Simulation summary

ThHg3 (space group Pm-3m)
functional: r2SCAN
volume: 25.6 Å³ per atom
expt.: ThHg3 (P63/mmc): volume 23.94 Å³/atom (diffraction)

SrIrH7 (space group P21212)
functional: r2SCAN+rVV10
volume: 9.5 Å³ per atom

TlReO4 (space group Cmc21), no spin
functional: r2SCAN
volume: 18.6 Å³ per atom
expt.: TlReO4 (P21/c): volume 18.22 Å³/atom (diffraction)

Cs2CuAuS3 (space group Pmma)
functional: r2SCAN
volume: 37.5 Å³ per atom

PbSbTe2 (space group R-3m)
functional: r2SCAN
volume: 32.7 Å³ per atom

CsNbN2 (space group I-42d)
functional: r2SCAN
volume: 21.2 Å³ per atom

ZnSb2 (space group P42/mnm)
functional: r2SCAN+rVV10
volume: 33.8 Å³ per atom

Li2MgGa3 (space group R-3m)
functional: r2SCAN
volume: 16.6 Å³ per atom

NaCoBeH6 (space group P3m1)
functional: PBEsol
volume: 9.9 Å³ per atom

K2(BF4)F (space group C2/c), no spin
functional: r2SCAN+rVV10
volume: 16.9 Å³ per atom

Li3Sn (space group Fm-3m)
functional: PBEsol
volume: 17.2 Å³ per atom

RbNbO3 (rubidium niobate) (space group R3m)
functional: HSE06
volume: 13.7 Å³ per atom
expt.: RbNbO3 (P-1): volume 17.27 Å³/atom (diffraction)

ThAl2C2 (space group P-3m1)
functional: vdW-DF3-opt2
volume: 13.6 Å³ per atom

Li2NiSi (space group F-43m)
functional: r2SCAN
volume: 11.4 Å³ per atom

Ca2BeSi3 (space group P3m1)
functional: r2SCAN
volume: 19.9 Å³ per atom

TiSi2 (titanium disilicide) (space group I4/mmm)
functional: r2SCAN
volume: 14.1 Å³ per atom
expt.: TiSi2 (Fddd): volume 14.14 Å³/atom (diffraction)

TiRuRhIn (space group P4/nmm)
functional: r2SCAN
volume: 15.4 Å³ per atom

La4Si3 (space group I4/mmm)
functional: r2SCAN
volume: 33.5 Å³ per atom

AgScSe2 (space group P-421m)
functional: r2SCAN
volume: 21.9 Å³ per atom

ZnNbVO6 (space group Cm)
functional: r2SCAN
volume: 11.6 Å³ per atom

ordered CaMg0.5Cd0.5 (space group Fm-3m)
functional: r2SCAN
volume: 29.3 Å³ per atom

CaInF3 (space group R3m)
functional: r2SCAN
volume: 17.6 Å³ per atom

Ti2CN (space group R-3m)
functional: PBEsol
volume: 9.6 Å³ per atom

Li11Sn4 (space group Pm-3m)
functional: PBEsol
volume: 18.3 Å³ per atom